| compound | space group | system | method | calculated smallest valence-to-conduction band gap at the same k-point [eV] | experiment |
|---|---|---|---|---|---|
| monoclinic Ga3AlAs3Sb(0 1 0) surface | Cm, monoclinic | 4.1 Å slab | vdW-DF | 1.795 | - |
| orthorhombic tridymite (SiO2) | C2221 | (110) surface, 8.8 Å film | PBE+D3(BJ) | 2.798 | bulk SiO2 (P42/mnm): optical gap 8.75 eV (single crystal, 290 K, optical absorption threshold) |